Computed values

[vdW-DF-cx] HfCrSi₂C₄ (P3m1): volume per atom = 11.8 Å³ per atom
[GGA-PBEsol] Sc₃HfAl₂C₂ (P3m1): volume per atom = 16.9 Å³ per atom
[r²SCAN] β-Si3N4 (P63/m): volume per atom = 10.4 Å³ per atom; vs experiment: volume = 10.39 Å³/atom (150 K, diffraction)
[HSE] ScTaN₂ (P6₃/mmc): volume per atom = 10.6 Å³ per atom